First-principles data

Sn3AsTe2(001) slab (C2/m, #12), film 19.7 angstroms in thickness by PBEsol -> calculated energy band gap 0.0 eV
GdInS2 (R-3m, #166) by HSE06 -> calculated energy band gap 1.3 eV
Ga4AlN2As3(11-20) slab (R3m, #160), film 7.3 angstroms in thickness by HSE06 -> calculated energy band gap 1.8 eV
Li3CuCl4(11-20) slab (R3m, #160), film 9.5 angstroms in thickness by HSE06 -> calculated energy band gap 4.1 eV
MgCo2B2 (I4/mmm), (100) surface, 6.9 Å film by HSE06 -> calculated energy band gap 0.0 eV
Y2OBr2 (C2/m), sheet, 1 layer by r2SCAN -> calculated energy band gap 0.2 eV
In3Ga3PAs5 (R3) by r2SCAN (remark: doubtful: the gap is so narrow that the bands may be crossed or inverted) -> calculated energy band gap 0.1 eV
LaIr2GaGe(100) slab (P4/nmm, #129), film 6.3 angstroms in thickness by rev-vdW-DF2 -> calculated energy band gap 0.0 eV
Ge8S3Se3Te2 (Cm) by HSE06 -> calculated energy band gap 1.4 eV
TiFePt2, (100) film, about 8 Å thick ({110} on the underlying tetragonal axes) by r2SCAN (remark: doubtful) -> calculated energy band gap 0.0 eV
MnCuGa(10-10) slab (P63/mmc, #194), film 10.6 angstroms in thickness by PBEsol -> calculated energy band gap 0.0 eV
Cd6SSe4Te(100) slab (C2, #5), film 6.5 angstroms in thickness by GW (G0W0 from r2SCAN) -> calculated energy band gap 3.2 eV
Hf5S5Se3Te2 (Cm), sheet, 2 layers by HSE06+D3 -> calculated energy band gap 0.7 eV
LiLa2O3H(010) slab (Immm, #71), film 3.7 angstroms in thickness by HSE06 -> calculated energy band gap 4.4 eV
Mn2AlO6(10-10) slab (P-31m, #162), film 12.2 angstroms in thickness by HSE06 (remark: doubtful) -> calculated energy band gap 0.4 eV
HfPdGe (Pnma, #62) by HISS+SOC -> calculated energy band gap 0.0 eV
Y5PdCu4 (P4/mmm, #123) by HISS -> calculated energy band gap 0.0 eV
Na2Li2PbSb2 (R-3m, #166) by PBEsol+D3(BJ) -> calculated energy band gap 0.6 eV
Rb2KTa3O9 (P3m1, #156) by LDA -> calculated energy band gap 2.0 eV
Cu3Ge (Pm-3m), (111) surface, 14.8 Å film by HISS -> calculated energy band gap 0.0 eV
BaBe2N2(101) slab (I4/mcm, #140), film 7.0 angstroms in thickness by HSE06 -> calculated energy band gap 2.3 eV
okayamalite (Ca2B2SiO7), (100) surface plane, film 3.5 angstroms in thickness by r2SCAN+D4 -> calculated energy band gap 4.8 eV
BeSnSb2 (I-42d, #122) by HSEsol -> calculated energy band gap 0.5 eV
Al3B2As5(100) slab (Imm2, #44), film 5.6 angstroms in thickness by GAM -> calculated energy band gap 0.0 eV
GaAlInN3 (Cc, #9) by HSE06 -> calculated energy band gap 2.5 eV
Ca4Mg(001) slab (P-421c, #114), film 7.7 angstroms in thickness by WC -> calculated energy band gap 0.0 eV
Y2ScGa6 (P6/mmm), (10-10) surface, 19.0 Å film by mBEEF -> calculated energy band gap 0.0 eV
Ag8In2Sn(001) slab (C2/m, #12), film 12.7 angstroms in thickness by MGGAC -> calculated energy band gap 0.0 eV
KNaMnH6 (F-43m, #216) by HSE06 -> calculated energy band gap 4.4 eV
rutile MoO2 (P42/mnm), (101) surface, 7.8 Å film by HSE06 (remark: doubtful) -> calculated energy band gap 0.0 eV
TaTi2O6(001) slab (P42/mnm, #136), film 4.5 angstroms in thickness by HSE06 -> calculated energy band gap 2.1 eV
NbGe2 (P6422), (0001) surface, 11.3 Å film by HSE12 -> calculated energy band gap 0.0 eV; vs expt.: bulk NbGe2 (P6222): band gap 0 eV (a metal, no gap)